Ta2Co (space group I4/mcm) / optB88-vdW / computed band gap: 0.0 eV; vs measured: band gap 0 eV (C16, a metal, no gap)
Fr4Br3I (space group Cmmm) / hybrid DFT (HSE06) / computed band gap: 4.6 eV
ScZrMn4 (space group F-43m) / AM05 / computed band gap: 0.0 eV
Cd2I3Cl3 (space group C2) / DD-PBE0 / computed band gap: 4.6 eV
Mg5ZnO6 (space group P-4m2), at 1.5 GPa / DFT (r2SCAN) / computed band gap: 2.8 eV
Mg2HgZn2Te5 (space group R3m), at 0.5 GPa / DFT (LDA) / computed band gap: 0.8 eV
Lu3InO4F4 (space group P1) / TASK / computed band gap: 4.9 eV
Ru2Ga3 (space group I4/mmm), -0.75% uniaxial strain along [100] / PBEsol+DMFT / computed band gap: 0.0 eV
MgZn3S4 (space group C2/m) / LC-ωPBE / computed band gap: 6.0 eV; vs measured: Zn0.75Mg0.25S (alloy, P63mc): band gap 3.95 eV (film, 300 K, optical transmission)
bromellite (beryllium oxide), +2% uniaxial strain along [1-100] / HISS / computed band gap: 10.7 eV; vs measured: unstrained BeO (P63mc): band gap 10.5 eV (300 K, average over anisotropy)
In2O3 (space group P63/mmc) / TPSS / computed band gap: 0.7 eV; vs measured: In2O3 (Ia-3): optical gap 3.7 eV
Mg2SeTe (space group I-42d), at 3 GPa / DFT (PBEsol) / computed band gap: 2.5 eV
CdHg3S2Te2 (space group Amm2) / DFT (LDA) / computed band gap: 0.0 eV
bismuth tungstate (space group Aea2), -1.5% uniaxial strain along [010] / evGW0@r2SCAN / computed band gap: 3.7 eV
Ba2BiTaO6 (space group C2/m) / hybrid DFT (HSE06) / computed band gap: 3.5 eV; vs measured: Ba2BiTaO6 (R-3): band gap 3.2 eV (film, 40 nm, optical absorption)
CdI2-type tin diselenide, +4.5% uniaxial strain along [11-20], other dimensions held / r2SCAN+rVV10 / computed band gap: 0.6 eV; vs measured: unstrained SnSe2 (P-3m1): band gap 1.0 eV
tetradymite-type Bi2Te2Se, +3% uniaxial strain along [1-100], other dimensions held / HSE06+D3(BJ) / computed band gap: 0.3 eV; vs measured: unstrained Bi2Te2Se (kawazulite, rhombohedral tetradymite-type, R-3m): band gap 0.3 eV (single crystal, 295 K, infrared reflectance with Kramers-Kronig analysis)
Au2GaSb (space group R3m) / DFT (PBEsol) / computed band gap: 0.0 eV
AsSeCl (space group C2/m) / HSE06+D3(BJ) / computed band gap: 1.5 eV
Mg2Cd3SeTe4 (space group R3m), +1.6% biaxial strain in the (10-10) plane / r2SCAN+rVV10 / computed band gap: 0.9 eV
CdZnAl4O8 (space group R3m) / N12-SX / computed band gap: 4.5 eV
SrAlSi (space group Cmcm) / hybrid DFT (HSE06) / computed band gap: 0.0 eV; vs measured: SrAlSi (phase not stated): band gap 0 eV (a metal, no gap)
NiAs-type PtSn (space group P63/mmc), -1.5% biaxial strain in the (0001) plane / HISS / computed band gap: 0.0 eV; vs measured: unstrained PtSn (B8_1, P63/mmc): band gap 0 eV (a metal, no gap)
wurtzite magnesium telluride, -1.5% biaxial strain in the (0001) plane / B1WC / computed band gap: 3.4 eV; vs measured: unstrained MgTe (β, wurtzite, P63mc): band gap 3.49 eV (direct)